DFT results

r²SCAN+rVV10 predicts that lithium zinc iodide in Pnma, #62 has a volume of 31.0 Å³ per atom. When Li2ZnI4 (Pnma) is measured, the volume is 31.79 Å³/atom (diffraction).
HSE06 gives CsMgScSe<sub>3</sub> in Cmcm, #63 a volume of 29.8 Å³ per atom.
r²SCAN+rVV10 predicts that AgCuHgGeS<sub>4</sub> in I-4, #82 has a volume of 21.1 Å³ per atom.
r2SCAN predicts that Nd4Bi3 in I-43d has a volume of 32.5 Å³ per atom.
r2SCAN predicts that Y<sub>3</sub>Al in Pm-3m, #221 has a volume of 27.6 Å³ per atom.
r2SCAN predicts that MnIrO<sub>4</sub> in Cmmm, #65 has a volume of 10.1 Å³ per atom.
r²SCAN+rVV10 gives MnAlCl6 in P1 a volume of 22.6 Å³ per atom.
r2SCAN gives Mn<sub>9</sub>Co<sub>4</sub>Ga<sub>11</sub> in C2/m, #12 a volume of 13.8 Å³ per atom.
optB86b-vdW gives NdTeSe2 in Cmcm a volume of 26.7 Å³ per atom.
r²SCANh predicts that ZrTi7O16 in P1 has a volume of 10.9 Å³ per atom.
r2SCAN predicts that Al<sub>31</sub>TaO<sub>48</sub> in R3, #146 has a volume of 8.6 Å³ per atom.
HSE06 predicts that Rb2TiO3 in Cmce has a volume of 20.3 Å³ per atom.
PBEsol predicts that LaScSb in I4/mmm has a volume of 27.6 Å³ per atom.
r²SCAN+U predicts that alpha-manganese molybdate has a volume of 14.4 Å³ per atom. In the lab, MnMoO4 (C2/m) shows a volume of 14.23 Å³/atom (diffraction).
r2SCAN predicts that pseudocubic C<sub>3</sub>P<sub>4</sub> (spin polarization neglected) has a volume of 10.6 Å³ per atom.
HSE06+D3 predicts that Ge<sub>5</sub>Te<sub>4</sub>Se in I4/mmm, #139 has a volume of 24.2 Å³ per atom.
r²SCAN+rVV10 predicts that Ga<sub>2</sub>SiTe in P-4m2, #115 has a volume of 25.4 Å³ per atom.
r²SCAN+rVV10 gives Ba<sub>3</sub>CdGa in Cmcm, #63 a volume of 40.4 Å³ per atom.
r2SCAN gives Li2Se2 in P-1 a volume of 21.1 Å³ per atom.
r²SCAN+rVV10 gives TaCd<sub>7</sub>Zn<sub>8</sub>Sn<sub>16</sub>Sb<sub>32</sub> in P-4, #81 a volume of 32.7 Å³ per atom.
r²SCAN+rVV10 gives MgPbP<sub>2</sub> in I-42d, #122 a volume of 26.2 Å³ per atom.
r2SCAN gives MnSc<sub>24</sub>Se<sub>24</sub>S<sub>23</sub> in P1, #1 a volume of 21.5 Å³ per atom.
r2SCAN gives Sr3Cu2Ge3 in Cmcm a volume of 24.5 Å³ per atom.
r²SCAN+rVV10 predicts that In<sub>32</sub>BP<sub>31</sub> in P-43m, #215 has a volume of 25.3 Å³ per atom.